Calculated properties

crystal & symmetry & system & method & remark & result & lab value \\
\hline
ScAlN2 & P4/mmm & +1.6% biaxial strain in the (001) plane & DFT-r2SCAN & - & E_strain 6.681 meV atom⁻¹; average in-plane normal stress (+ tensile, − compressive) 6.673 GPa & - \\
hexagonal-diamond Ge & P63/mmc & - & MS2 & doubtful: the gap is so narrow that the bands may be crossed or inverted & calculated direct band gap 0.056 eV & - \\
Al₂La₂S & C2/m & - & DFT-PBEsol & - & volume 24.6 Å3/atom & - \\
Nb₂WTaC₄ & Pmm2 & - & DFT-HSE06 & - & density of states within about 0.2 eV of the Fermi energy 0.463 states/eV per atom & - \\
PbSn₄GeSi₂ & Cm & - & r2SCAN+SOC & - & volume 29.9 Å3/atom & - \\
theta-MnN & - & +3% uniaxial strain parallel to [110] & DFT-PBEsol & - & density of states within about 0.4 eV of the Fermi energy 0.516 states/eV per atom; maximum zone-centre vibrational frequency of the computational cell 532.6 cm⁻¹; maximum site-projected spin moment 2.792 μB; uniaxial tensile stress (negative in compression) 8.992 GPa & unstrained MnN (theta-MnN, tetragonally distorted NaCl type, I4/mmm): ordered moment = 3.3 μB (for Mn, 300 K, neutron powder diffraction) \\
YPdMgGe2 & I-4m2 & - & MACE-MPA-0 (machine-learned potential) & - & E_form -0.71 eV atom⁻¹ & - \\
RbHgInF6 & P312 & - & HISS+SOC & - & volume 19.9 Å3/atom & - \\
Cs₂RbAs & Fm3̄m & - & AM05 & - & E_form -0.14 eV atom⁻¹ & - \\
Al₄CdP₄Te & R3m & -1% uniaxial strain parallel to [112̄0] & vdW-DF-cx & doubtful: the gap is so narrow that the bands may be crossed or inverted & calculated direct band gap 0.833 eV & - \\
Au₂GeS₃ & Cmc2₁ & - & DFT-HSE06 & - & calculated band gap 2.04 eV & - \\
FePtO3 & R-3 & - & CHGNet 0.3.0 (machine-learned potential) & not the ground state & lowest zone-center optical phonon frequency (negative if imaginary) 149.0 cm⁻¹ & - \\
Mn₂W & Fd3̄m & - & MGGAC & - & density of states within about 0.2 eV of the Fermi energy 1.103 states/eV per atom & - \\
KGeP & P3m1 & - & PET-MAD-S 1.6+D3(BJ) (machine-learned potential) & - & B_0 42 GPa & - \\
CuHgCa₂P₂ & P6̄m2 & - & r2SCAN+SOC & - & volume 20.7 Å3/atom & - \\
DyKTe₂ & R3̄m & - & DFT-PBEsol & - & density of states within about 0.2 eV of the Fermi energy 1.676 states/eV per atom; average Fermi velocity 0.551 10⁵ m/s; degree of spin polarisation around E_F -91.85 %; maximum site-projected spin moment 4.674 μB; G_VRH 15.59 GPa; Young's modulus (Voigt–Reuss–Hill average) 39.52 GPa & - \\
K2ZrH6 & P-62m & - & DFT-r2SCAN & - & E_form -0.43 eV atom⁻¹ & - \\
PtPdFe₂ & I4̄m2 & - & BEEF-vdW & - & volume 14.2 Å3/atom & - \\
TaTi2InB & P4/mmm & - & PET-OMat-S (machine-learned potential) & without LO-TO splitting & highest Γ-point phonon frequency 703 cm⁻¹ & - \\
Cd₃BeTeS₃ & R3m & keeping the BeHg₃TeS₃ lattice & DFT-HSE06 & - & lowest zone-center optical phonon frequency (negative if imaginary) 48.67 cm⁻¹ & - \\
Al₄In₂AgLi₅Se₁₂ & I4̄ & - & r2SCAN+D3(BJ) & - & E_mix (ref. Ag₃InAl₂Se₆ and Li₃InAl₂Se₆, both I4̄) 0.637 meV atom⁻¹ & - \\
Al₆GaP₇ & I4̄m2 & - & PET-OMat-S (machine-learned potential) & - & volume 20.9 Å3/atom & - \\
ordered HgSe₀.₅Te₀.₅ & Pmm2 & - & DFT-r2SCAN & - & theoretical density 7.773 g/cc; average nearest-neighbor distance 2.743 angstrom; cell parameter a 4.527 angstrom; lattice parameter b 4.527 angstrom; lattice constant c 19.00 angstrom; ⟨d⟩ from the Hg site to its 4 NNs 2.764 angstrom & - \\
LuTaS4 & C2/c & - & DFT-HSE06 & - & E_form -1.45 eV atom⁻¹ & - \\
Sn₃Se₂Te & C2/c & - & DFT-r2SCAN & - & E_form -0.35 eV atom⁻¹ & - \\
Pb₃Mg₂ & R3̄m & - & DFT-HSE06 & - & lowest zone-center optical phonon frequency (negative if imaginary) 19.82 cm⁻¹ & - \\
BiVO₅ & C2/c & - & DFT-r2SCAN & - & lowest zone-center optical phonon frequency (negative if imaginary) 33.81 cm⁻¹ & - \\
Al₅P₂AsSb₂ & R3m & - & PET-OMat-S (machine-learned potential) & - & elastic stiffness coefficient c44 30.79 GPa; ν_VRH 0.264; Vickers hardness H_V from an empirical formula 5.204 GPa; longitudinal sound velocity v_l (polycrystalline) 5.591 km/s; isotropic aggregate V_S 3.166 km/s; Debye temperature from elastic wave velocities 359.0 K & - \\
SnRbKCl₆ & P3m1 & - & DFT-r2SCAN & - & electron effective mass m* 0.65 m0 & - \\
Ca3Al2Te6 & R3 & -3% biaxial strain in the (0001) plane & DD-RSH-CAM & - & calculated band gap 2.16 eV & - \\
Zn₃Pt₆Mo₂Cr & Cmmm & - & WC & not the ground state & net spin moment 0.25 Bohr magnetons per atom & - \\
V₃TiC₂N₂ & I4/mmm & - & DFT-HSE06 & - & calculated band gap 0.00 eV & - \\